With optB88-vdW, we obtain for C5H14ClN3 in P2_1/c (P = 8 GPa) an atomic volume of 6.6 Å^3/atom. In the lab, C5H14ClN3 (P21/c) at ambient pressure shows a volume of 8.96 Å³/atom (143 K, diffraction).
Calculations on Pd2InSn in P4/mmm with DFT (PBEsol) yield an atomic volume of 18.3 Å^3/atom.
Calculations on h-WO3 in P6/mmm ((11-20)-plane biaxial strain: +1%) with PET-OMat-S (machine-learned potential) yield an atomic volume of 15.9 Å^3/atom. In experiments on unstrained WO3 (P6/mmm), the volume is 14.99 Å³/atom (diffraction).
With PBEsol+D3(BJ), we obtain for CsKSF6 in P312 an atomic volume of 20.5 Å^3/atom.
With DFT (PBEsol), we obtain for BaPtSn in P2_13 an atomic volume of 29.6 Å^3/atom.
Calculations on LaAg7O12 in Im-3 with DFT (PBEsol) yield an atomic volume of 12.0 Å^3/atom.
Calculations on C6H5FN2 in P-1 (P = 1.5 GPa) with rVV10 yield an atomic volume of 9.2 Å^3/atom.
Calculations on V9Nb2 in C2/m (P = 6 GPa) with PET-MAD-S 1.6 (machine-learned potential) yield an atomic volume of 13.8 Å^3/atom.
Calculations on CaPdAl4 in Cmcm with PET-OMat-S (machine-learned potential) yield an atomic volume of 19.0 Å^3/atom.
With r²SCAN+rVV10, we obtain for Ag4Au5Mn in P2/m (remark: not the ground state) an atomic volume of 16.9 Å^3/atom.
With HSEsol, we obtain for PbO2 in I4_1/amd ((100)-plane biaxial strain: +1%) an atomic volume of 15.5 Å^3/atom. In the lab, unstrained PbO2 (P42/mnm) shows a volume of 13.88 Å³/atom (diffraction).
With DFT (LDA), we obtain for Nb4Ta3Mo2 in P-3m1 an atomic volume of 16.5 Å^3/atom.